Computed values

Compound, Symmetry, System, observed, Theory, Remark, Result
tantalum monoarsenide, I4₁md, -, -, DFT-PBEsol, -, bulk modulus K 192 GPa
La₂Sc₃In₂N₇, R3m, -, -, MACE-MPA-0 (machine-learned potential), -, elastic stiffness c44 81.15 GPa; Poisson's ratio ν_H in the Hill approximation 0.273; longitudinal wave speed c_L in a polycrystal 6.534 km s⁻¹; transverse sound velocity v_t of the polycrystalline aggregate 3.650 km s⁻¹; Debye characteristic temperature from elastic data 505.6 K
Ti₄CAs₂N, P-3m1, with the lattice vectors of Ti₄CSb₂N, -, DFT-PBEsol, -, electrical resistivity at 300 K 44 uOhm cm
BaAg₂SiS₄, I-42m, -, -, DFT (r2SCAN), -, average volume per atom 23 Å3/atom
MgZrSe₂, P6₃/mmc, -, -, GW (G0W0@r2SCAN), -, computed bandgap 0.7 eV
Fe2Co3Ge, P-3m1, "-3% uniaxial strain along [0001], other dimensions held", -, MS-PBEl, -, net magnetization 1.8 μ_B/atom
Na₄BaAs₂, R-3m, -, -, hybrid DFT (HSE06), without LO-TO splitting, highest optical phonon frequency at Γ 217 cm-1
Mo₅Ir, Cmmm, -, -, hybrid DFT (HSE06), -, computed bandgap 0.0 eV
NbZn₃Pt₄, I4/mmm, -, -, hybrid DFT (HSE06), -, formation energy per atom -0.6 eV atom⁻¹
Pb₂ClF₅, I4mm, -, -, SevenNet-0 (machine-learned potential), without LO-TO splitting, highest optical phonon frequency at Γ 426 cm-1
Ba₂CdS₃, Immm, -, -, DFT-PBEsol, without LO-TO splitting, highest optical phonon frequency at Γ 246 cm-1
Pt₂CuIn, I4/mmm, -, -, DFT (r2SCAN), -, ρλ figure of merit for basal-plane transport 12.52 10⁻¹⁶ Ω m²; ρλ product along [001] 8.051 10⁻¹⁶ Ω m²
Li2Ca2Br3Cl3, P1, -, -, DFT-PBEsol, -, mean high-frequency relative permittivity 3.166; long-wavelength refractive index n_∞ averaged over polarisation directions 1.779
Ag₂HgSiSe₂Te₂, Fmm2, -, -, PET-OMAD-S (machine-learned potential), -, formation energy per atom -0.1 eV atom⁻¹
GeSi₅C₅Sn, P3m1, -, -, DFT-PBEsol, -, Debye characteristic temperature from elastic data 597.1 K
Na₂GeBr₂Cl₂, Cmmm, -, -, PET-OMat-S (machine-learned potential), -, bulk modulus K 16 GPa
cubic perovskite barium metasilicate, -, -, -, DFT (LDA), without LO-TO splitting, highest optical phonon frequency at Γ 528 cm-1
PtGaGe, F-43m, -, -, DFT (r2SCAN), doubtful, "near-Fermi-level density of states (DOS, window half-width ≈ 0.4 eV) 0.336 states/eV per atom"
MgSnP₂O₈, C2/m, -, -, SevenNet-0 (machine-learned potential), -, formation energy per atom -2.3 eV atom⁻¹
Sr3NF3, P21/m, -, -, hybrid DFT (HSE06), -, computed E_g^dir 2.751 eV
ZrSe, P4/nmm, -, -, GFN1-xTB (tight binding), doubtful: it relaxed to a cell whose proportions differ from the given one's by over 8%, "near-Fermi-level density of states (DOS, window half-width ≈ 0.2 eV) 5.057 states/eV per atom; mean Fermi speed 0.645 10⁵ m/s"
Pb5C4Ge, I-4m2, +0.5% biaxial strain in the (001) plane, -, DFT (r2SCAN), -, average volume per atom 21 Å3/atom
Ba2Cu3AgO4, C2/m, -, -, AM05, -, computed E_g^dir 1.534 eV
M-yttrium orthotantalate, C2/c, at p = 4.5 GPa, "YTaO4 (C2/c) at ambient pressure: optical gap 5.0 eV (single crystal, absorption edge from Tauc plots of polarized transmittance)", DSH, -, computed bandgap 6.8 eV
AgCuAl4, P3m1, -, -, DFT-PBEsol, doubtful, "near-Fermi-level density of states (DOS, window half-width ≈ 0.2 eV) 0.335 states/eV per atom"
AlCoRhNi, Pmmm, -, -, MS-PBEl, -, average volume per atom 12 Å3/atom
Zr₂Ir₃Cd₂, R-3m, -, -, hybrid DFT (HSE06), -, frequency of the lowest Γ-point optical mode (negative values denote imaginary frequencies) 75.90 cm-1
In₃AuP₄, I-42m, -, -, DFT-PBEsol, without LO-TO splitting, highest optical phonon frequency at Γ 319 cm-1
K₂SnCl₂I₄, C2/m, -, -, DFT (r2SCAN), doubtful, mean high-frequency relative permittivity 3.614; long-wavelength refractive index n_∞ averaged over polarisation directions 1.901
GaAlN₂, Pmmn, at p = 8 GPa, -, DFT-PBEsol, -, average volume per atom 9 Å3/atom
Cs₂HgClBr₃, Immm, (100) plane strained biaxially by -1%, -, DFT (r2SCAN), -, static dielectric constant ε_0 10
CaRhSi₅, P4/mmm, -, -, hybrid DFT (HSE06), -, frequency of the lowest Γ-point optical mode (negative values denote imaginary frequencies) -241.1 cm-1